We ran r²SCAN on SrSiN2 (I-42d) and found that its average volume per atom is 13 Å3/atom. In experiments on SrSiN2 (P21/c), the volume is 13.71 Å³/atom (150 K, diffraction).
We ran r2SCAN+U+rVV10 on Bi2CuCoO6 (Cm) and found that its average volume per atom is 12 Å3/atom.
We ran r²SCAN on PaOs3B (P63/mmc) and found that its average volume per atom is 15 Å3/atom.
We ran r2SCAN+rVV10 on BiSi2O4 (P1) and found that its average volume per atom is 17 Å3/atom.
When InTa3N6 (P21/m) is calculated with r²SCAN, the average volume per atom is 11 Å3/atom.
We ran r²SCAN on BaFe2GeSe6 (P4/ncc) and found that its average volume per atom is 30 Å3/atom.
We ran r²SCAN on Fe7Ni2Al (P4/mmm) and found that its average volume per atom is 12 Å3/atom.
When ZnSnO (P3m1) is calculated with r2SCAN+rVV10, the average volume per atom is 17 Å3/atom.
When Lu6Mo2CrFe9 (P-3m1) is calculated with r²SCAN, the average volume per atom is 16 Å3/atom.
When LaScHfO5 (Pbam) is calculated with r²SCAN, the average volume per atom is 14 Å3/atom.
When YS2 (P21/c) is calculated with r2SCAN+rVV10, the average volume per atom is 20 Å3/atom.
We ran r2SCAN+rVV10 on Zn5CN2 (C222) and found that its average volume per atom is 13 Å3/atom.
When Ti2MoCo4Al (P4/mmm) is calculated with r²SCAN, the average volume per atom is 13 Å3/atom.
We ran r²SCAN on CaTcN2 (I-42d) and found that its average volume per atom is 14 Å3/atom.
When Cu3FeRh4O9 (C2/m) is calculated with r2SCAN+U, the average volume per atom is 11 Å3/atom.
When Cu2ZrO3 (P-1) is calculated with r²SCAN, the average volume per atom is 11 Å3/atom.
We ran r2SCAN+rVV10 on Zn3O2S (Cmc21) and found that its average volume per atom is 14 Å3/atom.
We ran r²SCAN on TiPtCu2 (Pmmn) and found that its average volume per atom is 14 Å3/atom.
When Cs3AuSn4 (P-4m2) is calculated with r²SCAN, the average volume per atom is 45 Å3/atom.
When GaTiO3 (C2/m) is calculated with r2SCAN+U, the average volume per atom is 11 Å3/atom.
We ran r²SCAN on Cr2FeP3 (P21/c) and found that its average volume per atom is 13 Å3/atom.
We ran r²SCAN on Sn4Si (P-6m2) and found that its average volume per atom is 36 Å3/atom.
We ran r²SCAN on Nb2V9SiB6 (P4/mcc) and found that its average volume per atom is 11 Å3/atom.
When Ag2S2O5 (C2) is calculated with r2SCAN+rVV10, the average volume per atom is 14 Å3/atom.